Computed values

crystal; symmetry; case; method; result; expt.
Sn3Ga3Au2CuZr3; P-1, no. 2; ε_biax = -2% in the (010) plane; r2SCAN meta-GGA; "density of states within about 0.4 eV of the Fermi energy 0.384 states/eV per atom; strain energy 7.623 meV per atom; average in-plane stress (tensile positive) -3.324 GPa"; -
SrCaPd2Au8; Imm2; -; BEEF-vdW; "density of states within about 0.4 eV of the Fermi energy 0.301 states/eV per atom; SrPdAu4–CaPdAu4 mixing energy (P-6m2 endmembers as reference) -1.007 meV per atom"; -
AgCuCa10; I4/mmm, no. 139; biaxially strained by +2.4% in the (110) plane, cell otherwise fixed; DFT (PBEsol); "density of states within about 0.4 eV of the Fermi energy 1.063 states/eV per atom; strain energy 6.496 meV per atom; average in-plane stress (tensile positive) 1.157 GPa"; -
Pt2RuZr3; P4/mmm, no. 123; -; r2SCAN+D3(BJ)+SOC; density of states within about 0.4 eV of the Fermi energy 0.695 states/eV per atom; -
AgPtZr4; P4/mmm, no. 123; -; r2SCAN meta-GGA; density of states within about 0.4 eV of the Fermi energy 0.586 states/eV per atom; -
Ga4Pt2ZrHf; Amm2, no. 38; -; WC; density of states within about 0.4 eV of the Fermi energy 0.396 states/eV per atom; -
HgMg5O6; P4/mmm, no. 123; -; r2SCAN meta-GGA; density of states within about 0.4 eV of the Fermi energy 0.029 states/eV per atom; -
MoCrTa4Ti4; P-1, no. 2; -; HSE12s; "density of states within about 0.4 eV of the Fermi energy 0.893 states/eV per atom; Ti2Ta2Mo–Ti2Ta2Cr mixing energy (C2/m endmembers as reference) 8.423 meV per atom"; -
ordered Zr2As0.5P0.5; Imma, no. 74; -; vdW-DF3-opt2; density of states within about 0.4 eV of the Fermi energy 0.607 states/eV per atom; -
Ga2HgAgLa; F222, no. 22; -; HSE06 hybrid DFT; density of states within about 0.4 eV of the Fermi energy 0.322 states/eV per atom; -
Zr3SnSTe7; P3m1, no. 156; ε_biax = -3.6% in the (0001) plane; rVV10; "density of states within about 0.4 eV of the Fermi energy 0.472 states/eV per atom; strain energy 20.17 meV per atom; average in-plane stress (tensile positive) -2.786 GPa"; -
TaTi2N3; P31m; -; rev-vdW-DF2; density of states within about 0.4 eV of the Fermi energy 0.695 states/eV per atom; -
manganese aluminum boride MAB phase; -; -; DFT-LDA; "density of states within about 0.4 eV of the Fermi energy 0.658 states/eV per atom; largest single-site spin moment (m_max) 0.001 μ_B"; ordered moment = 0.71 μB (for Mn, 1.6 K, neutron powder diffraction)
TaTiC2; P-6m2; -; SCAN; density of states within about 0.4 eV of the Fermi energy 0.304 states/eV per atom; -
NbTa2N3; Ima2, no. 46; -; HSE12s; density of states within about 0.4 eV of the Fermi energy 0.087 states/eV per atom; -
IrNiSc2; Cmmm, no. 65; -; HSE06 hybrid DFT; density of states within about 0.4 eV of the Fermi energy 0.389 states/eV per atom; -